- MnCuCo4Sn2 in P4/mmm, 2:2 superlattice: DFT-r2SCAN (remark: doubtful: it relaxed to a cell whose proportions differ from the given one's by over 8%) volume 13.3 Å³ per atom
- Sc3BiSeS in Pmmm, 1:1 superlattice: DFT-PBEsol volume 21.0 Å³ per atom
- BaAu2Al2 in P4/nmm: rSCAN volume 22.7 Å³ per atom
- CsBaSb in P4/nmm: DFT-PBEsol volume 50.3 Å³ per atom
- ZrTaV4 in F-43m, 1:1 superlattice: DFT (LDA) volume 14.8 Å³ per atom
- NbMoSe4 in P3m1, 3:3 superlattice: rev-vdW-DF2 volume 21.0 Å³ per atom
- hafnium orthosilicate (HfSiO4) in I4_1/amd: DFT-r2SCAN volume 10.7 Å³ per atom [experiment: volume 10.73 Å³/atom (diffraction)]
- La2CoPdGe4Si2 in P4mm, 2:2 superlattice: PET-OMat-S (machine-learned potential) volume 19.0 Å³ per atom